{"formula": "NiCu2In4 intermetallic", "sg": "R-3m", "case": "(0001) plane strained biaxially by +3%", "xc": "HSE", "calculated bandgap energy [eV]": 0.00}
{"formula": "C1 N2 Si1 Ta4", "sg": "Pmm2", "xc": "HSE", "calculated bandgap energy [eV]": 0.00}
{"formula": "KRbAu2 intermetallic", "sg": "P4/mmm", "xc": "PBE0", "calculated bandgap energy [eV]": 0.78}
{"formula": "TaPd2Al intermetallic", "sg": "P4/mmm", "xc": "GGA-PBEsol", "calculated bandgap energy [eV]": 0.00}
{"formula": "OsIr3", "sg": "Cmmm", "xc": "HSE", "calculated bandgap energy [eV]": 0.00}
{"formula": "GeS2", "sg": "P42/nmc", "case": "+3.6% shear strain between [100] and [001]", "xc": "HSE06+D3(BJ)", "calculated bandgap energy [eV]": 2.36, "experiment": "unstrained GeS2 (phase not stated): band gap = 3.4 eV"}
{"formula": "Ca6 S1 Se1 Te4", "sg": "C2/m", "case": "in the unit cell of Sr6SeSTe4", "xc": "GLLB-SC", "calculated bandgap energy [eV]": 3.77}
{"formula": "Ni2Cu2Al intermetallic", "sg": "I4/mmm", "case": "(001) plane strained biaxially by +2%", "xc": "HSE", "remark": "doubtful: it relaxed to a cell whose proportions differ from the given one's by over 8%", "calculated bandgap energy [eV]": 0.00}
{"formula": "Ca2ZnAsSb", "sg": "Cmc21", "xc": "GGA-PBEsol", "calculated bandgap energy [eV]": 0.47}
{"formula": "zinc-blende HgTe", "xc": "PBEsol+SOC", "calculated bandgap energy [eV]": 0.00, "experiment": "band gap = 0 eV (a semimetal, at an unstated temperature)"}
{"formula": "MnAl intermetallic", "sg": "Pm-3m", "case": "(111) in-plane biaxial strain of +2%, no out-of-plane cell relaxation", "xc": "HSE", "calculated bandgap energy [eV]": 0.00}
{"formula": "Y3RhAl3Sn2", "sg": "P-62m", "xc": "HSE", "calculated bandgap energy [eV]": 0.00}
{"formula": "Ta3Cr intermetallic", "sg": "P4/mmm", "xc": "r²SCAN", "calculated bandgap energy [eV]": 0.00}
{"formula": "Ta4Pt intermetallic", "sg": "C2/m", "xc": "HSE", "calculated bandgap energy [eV]": 0.00}
{"formula": "Be3 Mg2 S1 Te4", "sg": "R3m", "xc": "HSEsol", "calculated bandgap energy [eV]": 2.05}
{"formula": "FeMoAl intermetallic", "sg": "P-3m1", "xc": "GGA-PBEsol", "remark": "not the ground state", "calculated bandgap energy [eV]": 0.00}